First-principles data

| crystal | symmetry | method | result | experiment |
|---|---|---|---|---|
| CuAu-type NiPt | - | DFT (LDA) | net spin moment 0.29 μB/atom | Ni0.5Pt0.5 (alloy, Fm-3m): saturation moment per atom 0.22 μB (average moment per atom) |
| Y2GaN3 | P3m1 | DFT-PBEsol | directionally averaged hole effective mass (harmonic mean) 2.252 m₀ | - |